- Hf2ZrAl [Pmm2]: LDA average DOS within approximately ±0.4 eV of the Fermi level 0.910 states/eV per atom
- WS<sub>2</sub> [P6<sub>3</sub>/mmc], neutral W vacancy, under -1.5% of biaxial strain in the (0001) plane, 24-atom cell: vdW-DF-cx (remark: doubtful) total spin magnetic moment of the cell 0.354 Bohr magnetons, maximum spin magnetic moment on a single atom 0.038 Bohr magnetons
- TiMoC [I-4m2]: LDA average DOS within approximately ±0.2 eV of the Fermi level 0.599 states/eV per atom
- D023 Al<sub>3</sub>Zr: PBE ΔH<sub>f</sub> -0.50 eV atom⁻¹ [experimental value: formation enthalpy -206.4 kJ/mol, or -0.5348 eV/atom (D023 tetragonal (tI16), 298 K, solution calorimetry in liquid Al)]
- Zn<sub>2</sub>Cd<sub>2</sub>SeTe<sub>3</sub> [R3m], (11-20) slab, 11.1 Å film: PBE electron affinity χ 4.04 eV
- CuPt-ordered GaInSb<sub>2</sub>, (11-20) slab, 4.5 Å film: PET-OMAD-S (machine-learned potential) specific surface energy 0.40 J m⁻²
- WNbS2Se2 [P3m1], P substituting for S (next to 3 W), 1 in 8: PBE+D3(BJ) lattice parameter a 3.301 Å, unit cell dimension c 12.22 Å, mean dopant–neighbour distance over the 3 closest atoms 2.421 Å, relative variation of the volume per atom -0.297 %
- Al<sub>2</sub>Ga<sub>3</sub>P<sub>5</sub> [R3m], (11-20) slab, 7.8 Å film: PBE mean NN distance 2.353 Å, z<sub>max</sub> − z<sub>min</sub> of the slab's atomic positions 6.285 Å, closest atom–atom distance 2.335 Å
- CdInAlO4 [R3m]: PBEsol elastic-constant Debye temperature T<sub>D</sub> 368.4 K
- Zr6CN5 [P-3m1], neutral N vacancy (site 3 of 3), 36-atom cell: PBEsol average DOS within approximately ±0.4 eV of the Fermi level 0.294 states/eV per atom
- Zn<sub>3</sub>Cd<sub>2</sub>MgO<sub>6</sub> [P31m]: PBEsol effective mass of electrons 0.13 m_e
- TiHfO<sub>4</sub> [P2<sub>1</sub>2<sub>1</sub>2], Bi dopant on a Ti site, 1 in 4: optB88-vdW (remark: doubtful) total spin magnetic moment of the cell 0.001 Bohr magnetons, maximum spin magnetic moment on a single atom 0.000 Bohr magnetons
- Ni<sub>3</sub>RuN [C2/m]: r2SCAN+rVV10 average DOS within approximately ±0.2 eV of the Fermi level 0.726 states/eV per atom
- MoWSeTe<sub>3</sub> [P3m1], neutral Mo vacancy, 24-atom cell, from the pure elements: PET-OMAD-S (machine-learned potential) (remark: doubtful: it includes the strain energy of another functional's geometry) energy of formation 3.26 eV
- Mg<sub>4</sub>TeSe<sub>3</sub> [R3m]: PBEsol average volume per atom 27.8 Å³/atom
- InGa2As3 [Cmc21]: PET-OMat-S (machine-learned potential) average volume per atom 25.7 Å³/atom